DFT results

rock-salt PbSe (Fm-3m), -1% biaxial strain in the (001) plane
functional: GFN1-xTB (tight binding)
strain energy: 4.773 meV per atom
average in-plane stress (tensile positive): -3.012 GPa

TlCuO₂ (P4/mmm), pressure: 12 GPa, input structure: P4mm
functional: DFT (PBE)
V/N: 12.2 Å3/atom

ordered In₀.₈₇₅Al₀.₁₂₅P₀.₈₇₅As₀.₁₂₅ (Pm), under biaxial strain of +1% in the (001) plane
functional: DFT (PBEsol)
V/N: 25.4 Å3/atom

GeS, two-dimensional structure
functional: GLLB-SC
calculated minimum direct band gap: 2.336 eV

ordered Sn₀.₅Si₀.₅O₂ (Cc), +1.2% uniaxial strain parallel to [010]
functional: rigid-ion Morse (force field)
remark: doubtful: it relaxed to a cell whose proportions differ from the given one's by over 8%
strain energy: 0.541 meV per atom
σ_uniaxial (tensile > 0): 0.881 GPa

Nb₃Hf₅N₈ (P2/m), -1.5% uniaxial strain parallel to [100]
functional: DFT (PBEsol)
electronic DOS in a window of about ±0.4 eV centered on the Fermi energy: 0.323 states/eV per atom

rock-salt SiC (Fm-3m)
functional: SevenNet-l3i5 (machine-learned potential)
remark: without LO-TO splitting
top zone-centre optical mode: 249 1/cm
expt.: SiC (3-layer polytype, F-43m): highest zone-centre phonon 795 cm⁻¹ (Raman)

ordered Sc₀.₆Al₀.₄N (R-3m), +4.5% shear, axes [1-100] and [0001]
functional: DFT (LDA)
calculated minimum direct band gap: 1.270 eV

VTi₂C₃ (I4/mmm)
functional: SCAN
remark: doubtful: it includes the strain energy of another functional's geometry
heat of formation: -0.86 eV atom⁻¹

alpha-VSr₂O₄, under biaxial strain of +1.5% in the (110) plane
functional: vdW-DF-cx
calculated band gap: 0.00 eV
expt.: VSr2O4 (I4/mmm): band gap 0.2 eV (film, optical conductivity)

zinc-blende InAs (F-43m), under biaxial strain of -4.5% in the (001) plane
functional: MACE-MPA-0 (machine-learned potential)
remark: without LO-TO splitting
top zone-centre optical mode: 221 1/cm
expt.: unstrained InAs (F-43m): highest zone-centre phonon 215 cm⁻¹ (polycrystal, far-infrared reflectivity)

B2 MgAu, +3.6% uniaxial strain parallel to [001]
functional: revPBE
electronic DOS in a window of about ±0.2 eV centered on the Fermi energy: 0.292 states/eV per atom
mean Fermi velocity ⟨v_F⟩: 13.26 10⁵ m/s
σ_uniaxial (tensile > 0): 1.478 GPa

omega-phase Ti, at 4 GPa
functional: DFT (PBEsol)
remark: without LO-TO splitting
top zone-centre optical mode: 231 1/cm

BaSb₂ (P6/mmm)
functional: DFT (PBEsol)
V/N: 34.6 Å3/atom
expt.: BaSb2 (P21/m): volume 35.13 Å³/atom (diffraction)

ordered Mg₀.₇₅Zn₀.₂₅O (R3m)
functional: MACE-MPA-0+D3(BJ) (machine-learned potential)
heat of formation: -2.54 eV atom⁻¹

Pb₄AuRh (I422), +1.6% uniaxial strain parallel to [110]
functional: DFT (PBEsol)
average transverse strain: -0.569 %